{"compound": "C23H6F10O2S2", "space_group": "P-1", "system": "under 2 GPa pressure", "observed": "C23H6F10O2S2 (P-1) at ambient pressure: volume = 12.06 Å³/atom (293 K, diffraction)", "method": "PET-MAD-S 1.6+D3(BJ) (machine-learned potential)", "volume [Å³/atom]": 10}
{"compound": "Ni3Rh3Al2", "space_group": "Pmmm", "method": "r2SCAN", "volume [Å³/atom]": 12}
{"compound": "SnPt4S10", "space_group": "C2/m", "system": "under 3 GPa pressure", "method": "r²SCAN+D3(BJ)", "volume [Å³/atom]": 18}
{"compound": "NiAg2Sn4", "space_group": "C2/m", "method": "r²SCAN+rVV10", "volume [Å³/atom]": 21}